Calculations on ZnWO4 (P2/c) with PBE0 yield a formation energy of -1.97 eV per atom. Experimentally, it has a formation enthalpy of -1231 kJ/mol, or -2.126 eV/atom (298 K, Kubaschewski's thermochemical tables).
With PBEsol, we obtain for Lu5Ge3 (P6_3/mcm) a formation energy of -0.82 eV per atom. When it is measured, the formation enthalpy is -745 kJ/mol (give or take 0.023, at 298 K).
Calculations on rock-salt BaTe with r²SCAN+rVV10, corrected for spin-orbit coupling yield a calculated band gap of 1.65 eV.
Calculations on NaCl-type SnTe with HSE06 yield a lattice constant a of 6.355 Å. Measurements on SnTe (Fm-3m) find a = 6.31 Å (rocksalt).
Calculations on A15 Nb3Pb (Pm-3n) with BLYP yield a formation energy of 0.20 eV per atom. Experimentally, Nb3Pb (Pm-3n) has a formation enthalpy of -41.6 kJ/mol (high-temperature direct synthesis calorimetry).
With PBEsol, we obtain for LaCuOS (P4/nmm) a volume of 16.2 Å³ per atom. Experimentally, it has a volume of 17.00 Å³/atom (diffraction).
Calculations on spinel MgCr2O4 with HSE06+D3 yield a formation energy of -2.59 eV per atom. In the lab, MgCr2O4 (Fd-3m) shows a formation enthalpy of -1784 kJ/mol (298.15 K, assessed experimental thermochemistry).
With PBE+D3, we obtain for orthorhombic Sb2S3 a highest phonon at Γ with LO-TO splitting of 325 cm⁻¹.
With vdW-DF3-opt2, we obtain for B2 ZrCo (Pm-3m) a lattice constant a of 3.157 Å. Experiment gives it a = 3.197 Å (B2).
With HSE06+D3, we obtain for Ba2BiInS5 (Cmc2_1) a calculated band gap of 2.30 eV. In experiments on it, the optical gap is 1.55 eV (powder, 298 K, diffuse reflectance).
With revPBE, we obtain for cubic AlN (F-43m) (remark: without LO-TO splitting) a highest zone-center phonon frequency of 626 cm⁻¹. Experimentally, AlN (F-43m) has a highest zone-centre phonon of 646 cm⁻¹ (film, infrared spectroscopic ellipsometry).
Calculations on defect chalcopyrite ZnGa2S4 (I-4) with PBE+D3 yield a lattice constant a of 5.268 Å and a lattice constant c of 10.362 Å. Experimentally, it has a = 5.274, c = 10.44 Å (thiogallate).
Calculations on rhombohedral Bi2Te3 (R-3m) with vdW-DF-cx yield a formation energy of -0.21 eV per atom. As measured, it has a formation enthalpy of -77.4 kJ/mol (298 K).
Calculations on AlAs with RPBE yield a static dielectric constant of 11.5. In experiments on it, the static permittivity is 10.06 (300 K).
With AM05, we obtain for Na2MnGe2Se6 (I4/mcm) a formation energy of -0.54 eV per atom.
With DD-RSH-CAM with spin-orbit coupling, we obtain for LaVO4 (P2_1/c) (using the r²SCAN-relaxed structure) a calculated band gap of 6.68 eV. In the lab, LaVO4 (P21/c) shows a band gap of 3.4 eV (monoclinic monazite, powder, 300 K, diffuse reflectance).
Calculations on CoF2 (P42/mnm) with HSE06+D3 (remark: D3 may have made this false) yield a spin moment of Co of 2.64 μB. In experiments on it, the ordered moment is 2.57 μB (rutile, powder, for Co, neutron diffraction).
Calculations on GaN (using the r²SCAN-relaxed structure) with LC-ωPBE yield a calculated band gap of 8.49 eV. In the lab, it shows a band gap of 3.44 eV (wurtzite, 300 K).
With HSE06, corrected for spin-orbit coupling, we obtain for OsSe2 (Pa-3) a calculated band gap of 0.61 eV.
With HSE06+D3, we obtain for cubic BaF2 (remark: of the electrons alone, at long wavelengths) a refractive index of 1.49 and a birefringence of 0.000. As measured, BaF2 (Fm-3m) has a refractive index of 1.475 (cubic, at 589 nm).
Calculations on half-Heusler HfNiSn (F-43m) with HSE06+D3 yield a lattice constant a of 5.993 Å. Experimentally, it has a = 6.083 Å (quoted from Jeitschko).
With revTPSS, we obtain for cubic spinel Ge3N4 a calculated band gap of 2.10 eV.
With LDA, we obtain for MnGa4 (Im-3m) (remark: in its own antiferromagnetic order) a net magnetic moment of 0.00 μB per atom.
With HISS, we obtain for alpha-CoI2 (P-3m1) (on the r2SCAN+U+rVV10 structure) a calculated band gap of 3.44 eV.
With rev-vdW-DF2, we obtain for 1T-ZrSe2 (remark: without LO-TO splitting) a highest zone-center phonon frequency of 243 cm⁻¹.
With revTPSS, we obtain for bismuthinite (Bi2S3) (Pnma) (remark: without LO-TO splitting) a highest zone-center phonon frequency of 293 cm⁻¹.
Calculations on spinel ZnCr2Se4 with HSEsol yield a volume of 20.3 Å³ per atom.
Calculations on Ca4PrO(BO3)3 (Cm) with RPBE (remark: of the electrons alone, at long wavelengths) yield a refractive index of 1.78 and a birefringence of 0.0403.
Calculations on WOF4 (P-1) with vdW-DF2 yield a lattice constant a of 5.122 Å, a lattice constant b of 8.776 Å, a lattice constant c of 8.806 Å, a cell angle α of 112.57 degrees, a cell angle β of 93.70 degrees and a cell angle γ of 93.90 degrees.
With LAK, we obtain for pyrite-type MnSe2 (Pa-3) a spin moment of Mn of 4.45 μB. In experiments on it, the ordered moment is 5 μB (pyrite, for Mn).
Calculations on BiTeI (P3m1) with r2SCAN yield a formation energy of -0.43 eV per atom. In the lab, it shows a formation enthalpy of -82.58 kJ/mol, or -0.2853 eV/atom (298 K, EMF data of Aliev and Babanly 2008).
With revPBE, we obtain for GdPt (Pnma) a formation energy of -1.22 eV per atom. In experiments on GdPt (Pnma), the formation enthalpy is -218.6 kJ/mol (powder, direct synthesis calorimetry).